{"compound": "YRu", "space_group": "R-3m", "method": "r²SCAN", "compression modulus [GPa]": 101}
{"compound": "GaVSe4", "space_group": "P-1", "method": "GGA-PBEsol", "electronic density of states near the Fermi level (within about 0.4 eV) [states/eV per atom]": 0.485, "maximum spin magnetic moment on a single atom [Bohr magnetons]": 0.040, "energy relative to the Pnc2 ordering [meV per atom]": -16.82, "spin polarisation of the electronic states near the Fermi level [%]": 2.41}
{"compound": "zircon-type HfO₄Si", "system": "under biaxial strain of +1% in the (001) plane, other dimensions fixed", "method": "GGA-PBEsol", "total energy per atom referenced to zero strain [meV per atom]": 2.993, "mean in-plane stress (negative in compression) [GPa]": 4.696}
{"compound": "B₃InN₄", "space_group": "No. 44", "method": "r2SCAN+D3(BJ)", "remark": "doubtful: the gap is so narrow that the bands may be inverted", "m_h* (harmonic average over directions) [m₀]": 0.556}
{"compound": "CGe", "space_group": "No. 156", "method": "r2SCAN+D3(BJ)", "average volume per atom [Å³/atom]": 12}
{"compound": "Au₂Nb₃V", "space_group": "No. 6", "method": "HISS", "calculated electronic band gap [eV]": 0.0}
{"compound": "MnPd₅", "space_group": "No. 38", "method": "SOGGA", "electronic density of states near the Fermi level (within about 0.4 eV) [states/eV per atom]": 1.303, "maximum spin magnetic moment on a single atom [Bohr magnetons]": 3.822}
{"compound": "21R-CSi", "method": "GGA-PBEsol", "conduction-band effective mass [m₀]": 0.50, "measured": "CSi (phase not stated): electron mass 0.6 m_e (mean value)"}
{"compound": "LiTaO3", "space_group": "Pnma", "system": "at 3 GPa", "method": "r²SCAN", "average volume per atom [Å³/atom]": 10, "measured": "LiTaO3 (R3c) at ambient pressure: volume 10.57 Å³/atom (293 K, diffraction)"}
{"compound": "GeSe", "space_group": "No. 194", "system": "under biaxial strain of +2.4% in the (101̄0) plane, other dimensions fixed", "method": "DFT-LDA", "calculated electronic band gap [eV]": 0.0, "measured": "unstrained GeSe (Pnma): band gap 1.0 eV (single crystal, optical absorption)"}
{"compound": "InPt₂", "space_group": "No. 194", "method": "r²SCAN", "average volume per atom [Å³/atom]": 17}
{"compound": "InTe", "space_group": "Pm-3m", "method": "HSE12s", "mean carrier speed at the Fermi energy [10⁵ m/s]": 8.209}